Calculated properties

## (110)-oriented YScPd$_2$ surface (P4/mmm, no. 123), film thickness 4.7 Å
DFT-LDA results
remark: doubtful
density of electronic states g(E) within roughly 0.2 eV on either side of the Fermi level: 0.835 states/eV per atom

## HfTi$_2$C (Cmmm, no. 65)
DFT (PBEsol) results
K$_0$: 137 GPa

## ordered Cd$_{0.2}$Hg$_{0.8}$S$_{0.4}$Te$_{0.6}$ (Cm, no. 8)
Stillinger-Weber (force field) results
cell volume per atom: 30.0 A^3/atom

## (010)-oriented Au$_5$Zn$_2$Al$_2$ surface (C2/m, no. 12), film thickness 4.4 Å
DFT (PBEsol) results
density of electronic states g(E) within roughly 0.2 eV on either side of the Fermi level: 0.352 states/eV per atom

## (11-20)-oriented FrNbF$_6$ surface (R-3, no. 148), film thickness 12.2 Å
PET-MAD-S 1.6 (machine-learned potential) results
surface formation energy: 0.09 J/m2

## MnSnSb$_2$O$_8$ (Cmmm, no. 65)
OFR2 results
remark: not the ground state
density of electronic states g(E) within roughly 0.4 eV on either side of the Fermi level: 0.165 states/eV per atom
spin polarization near the Fermi level: 82.72 %
largest local spin magnetic moment μ$_{spin}$: 4.303 μ_B

## V2RhC (P63/mmc), neutral Rh vacancy, 32-atom cell, from the pure elements
PET-OMAD-S (machine-learned potential) results
formation energy E$_f$: 2.74 eV

## Hf3TiS3Se5 (Pm), sheet, 2 layers
r²SCAN+D3(BJ) results
CBM depth below vacuum: 5.43 eV

## Hf$_2$Zr$_2$SnSe$_{10}$ (P-3m1, no. 164), neutral Zr vacancy, 45-atom host supercell, chemical potentials taken from the elemental phases
DFT-LDA results
remark: doubtful: it includes the strain energy of another functional's geometry
formation energy E$_f$: 7.69 eV

## Sr$_2$Au$_4$Ga$_3$Ge (C222, no. 21)
r2SCAN meta-GGA results
cell length a: 6.410 angstrom
cell parameter along the b axis: 6.415 angstrom
unit cell dimension c: 10.44 angstrom

## scheelite-type LuVO4 (I41/a), (101) surface, 9.0 Å film
HSE12s results
calculated smallest direct gap: 5.017 eV
experiment: bulk LuVO4 (I41/amd): band gap = 3.76 eV (optical absorption)

## SrLa$_2$RuO$_6$ (R-3, no. 148), F replacing O, substituted fraction x = 1/24
r2SCAN meta-GGA results
calculated energy separation between the highest filled and lowest empty states: 0.226 eV

## In$_4$N$_2$PAs (P1, no. 1)
HSE12s results
density of electronic states g(E) within roughly 0.4 eV on either side of the Fermi level: 0.093 states/eV per atom

## ordered In$_{0.6}$Ga$_{0.4}$P$_{0.4}$As$_{0.6}$ (Imm2, no. 44)
r2SCAN meta-GGA results
cell length a: 4.121 angstrom
cell parameter along the b axis: 4.131 angstrom
unit cell dimension c: 29.41 angstrom

## YAlSi (I41md), neutral Si-on-Al antisite, 30-atom cell, from the pure elements
r²SCAN+D3(BJ) results
remark: doubtful: it includes the strain energy of another functional's geometry
formation energy E$_f$: 0.48 eV

## (001)-oriented In$_2$HfO$_5$ surface (Cmcm, no. 63), film thickness 16.1 Å
HSE06 hybrid DFT results
calculated smallest direct gap: 3.628 eV